Computed values

LAK gives Ba2TiVO6 (space group P4/mmm) a magnetic moment per atom of 0.10 μ_B/atom.

DFT-PBEsol gives 27R-SiC (space group R3m) (-1.2% biaxial strain in the (0001) plane) a V/N of 10.1 Å3/atom. Measurements on unstrained SiC (27-layer polytype, R3m) find a volume of 10.34 Å³/atom (diffraction).

DFT-PBEsol predicts that diindium pentatelluride (space group #87) has a Debye temperature derived from elastic moduli of 161.3 K.

MACE-MPA-0 (machine-learned potential) gives TaWRu (space group Amm2) a min. optical phonon freq. at Γ (imag. as negative) of 57.57 cm^-1.

DFT-PBE predicts that B2 AuZn has a V/N of 16.2 Å3/atom. In experiments on AuZn (Pm-3m), the volume is 15.48 Å³/atom (diffraction).

DFT-PBE gives Al1 Hf1 N3 Zr1 (space group #156) a DOS within ~0.2 eV of E_F of 0.165 states/eV per atom.

RPBE predicts that magnesium tantalate (space group #136) (remark: doubtful: the k-points may have missed a band edge, or a crossing of bands) has a conduction-band effective mass of 1.69 m₀.

PBE+U predicts that Cd1 Fe1 O6 Ti2 (space group #26) has a V/N of 10.9 Å3/atom.

DFT (LDA) predicts that a sheet of ordered GaSe0.25S0.75 (remark: doubtful) has a directionally averaged hole effective mass (harmonic mean) of 3.685 m₀.

DFT-PBE predicts that MoW (space group Cmmm) (remark: without LO-TO splitting) has a highest Γ-point phonon frequency of 241 cm^-1.

DFT-PBE predicts that O6 Sc1 Ti2 Y1 (space group #14) (remark: doubtful: it includes the strain energy of another functional's geometry) has a formation enthalpy of -3.03 eV per atom.

DFT-r2SCAN gives CsCl-type CsBr (space group Pm-3m) a melting point of 734.0 K. In the lab, it shows a melting point of 909.2 K.

PBE+D3(BJ) gives Mo1 S2 Te2 V1 (space group #156) (+1.5% axial strain in the [1-100] direction) a DOS within ~0.2 eV of E_F of 0.301 states/eV per atom, a spin polarization near the Fermi level of -57.72 %, a max. atomic spin moment m_s of 0.599 Bohr magnetons, an energy relative to the unstrained structure of 2.112 meV/atom and a uniaxial stress (tension positive) of 2.117 GPa.

SCAN predicts that Al1 Mo4 Se8 (space group #216) (Imm2 starting structure) (remark: doubtful: the cell's symmetry or starting geometry may have kept it from a lower structure) has a magnetic moment per atom of 0.08 μ_B/atom.

HSE06@PBE predicts that ordered In0.5Al0.5N (space group #156) (-1% axial strain in the [0001] direction) has a calculated band-gap energy of 2.00 eV. In the lab, In0.5Al0.5N (alloy, wurtzite, P63mc) shows an optical gap of 2.56 eV (film, sputtered on sapphire, degenerate n-type 10^20-10^21 cm-3, Burstein-Moss shifted).

DFT-r2SCAN predicts that Al2 Co3 O8 V1 (space group #166) has a max. atomic spin moment m_s of 1.350 Bohr magnetons.